{"compound": "WMo3O12", "system": "2D form, uniaxial ΔL/L0 = +2% along the in-plane direction orthogonal to a shortest lattice vector", "method": "HSEsol", "remark": "doubtful", "VBM depth below vacuum [eV]": 9.07}
{"compound": "trigonal MgCdSTe", "space_group": "P3m1", "method": "PBE+D3(BJ)", "remark": "without LO-TO splitting", "maximum zone-center phonon frequency (no LO-TO splitting) [1/cm]": 358}
{"compound": "InGa3SeS3", "space_group": "P3m1", "system": "+1.6% biaxial strain in the (0001) plane, other dimensions held", "method": "optB88-vdW", "strain energy per atom [meV atom⁻¹]": 4.203, "average of the two in-plane principal stresses (tension taken as positive) [GPa]": 1.648}
{"compound": "Y3ScCu4", "space_group": "Im-3m", "system": "+1% biaxial strain in the (111) plane", "method": "SevenNet-0 (machine-learned potential)", "strain energy per atom [meV atom⁻¹]": 1.288, "average of the two in-plane principal stresses (tension taken as positive) [GPa]": 1.025}
{"compound": "HfZrO4", "space_group": "P-4m2", "system": "+1.5% biaxial strain in the (001) plane, other dimensions held", "method": "PET-OMat-S (machine-learned potential)", "strain energy per atom [meV atom⁻¹]": 8.938, "average of the two in-plane principal stresses (tension taken as positive) [GPa]": 8.088}
{"compound": "tetragonal W2PtGe5", "space_group": "P4/mmm", "method": "DFT-r2SCAN", "formation energy [eV per atom]": 0.59}
{"compound": "GeBi4Te7", "space_group": "P-3m1", "experiment": "band gap 0.22 eV (0 K, intrinsic conductivity against temperature)", "method": "rev-vdW-DF2", "calculated band gap [eV]": 0.39}
{"compound": "ReMoTe4", "space_group": "P-6m2", "method": "DFT (LDA)", "electronic density of states near the Fermi level (within about 0.2 eV) [states/eV per atom]": 0.605}
{"compound": "orthorhombic RuNb2WC4", "space_group": "Pmm2", "method": "DFT-PBEsol", "electronic density of states near the Fermi level (within about 0.2 eV) [states/eV per atom]": 0.414}
{"compound": "monoclinic Sc2AlN3", "space_group": "C2/m", "method": "PET-OMAD-S (machine-learned potential)", "cell volume per atom [A^3/atom]": 10.3}
{"compound": "hexagonal LaRu3Si2", "space_group": "P6/mmm", "system": "initial structure: P63/m", "method": "DFT-PBEsol", "electronic density of states near the Fermi level (within about 0.4 eV) [states/eV per atom]": 0.860, "total-energy difference E − E_P6/mmm [meV atom⁻¹]": 0.98}
{"compound": "monoclinic ZrNiSi4", "space_group": "P2/c", "method": "DFT-PBEsol", "cell volume per atom [A^3/atom]": 15.1}
{"compound": "tetragonal Co4Al3Fe", "space_group": "P4/mmm", "system": "+2% (100) biaxial strain", "method": "DFT-PBE", "electronic density of states near the Fermi level (within about 0.2 eV) [states/eV per atom]": 0.358, "degree of spin polarisation around EF [%]": 44.86, "maximum local spin moment [Bohr magnetons]": 2.798, "strain energy per atom [meV atom⁻¹]": 6.401, "average of the two in-plane principal stresses (tension taken as positive) [GPa]": 4.780}
{"compound": "MgY2O4", "space_group": "I4/mmm", "method": "rSCAN", "remark": "doubtful", "harmonic mean of the directional hole effective masses [mₑ]": 1.267}
{"compound": "B4 magnesia", "system": "-2.4% uniaxial deformation along [1-100]", "experiment": "unstrained MgO (Fm-3m): volume 9.35 Å³/atom (300 K, diffraction)", "method": "PBE+D3(BJ)", "cell volume per atom [A^3/atom]": 12.1}
{"compound": "cubic ZnHg3Te4", "space_group": "P-43m", "method": "DFT-r2SCAN", "remark": "doubtful", "cell volume per atom [A^3/atom]": 33.7}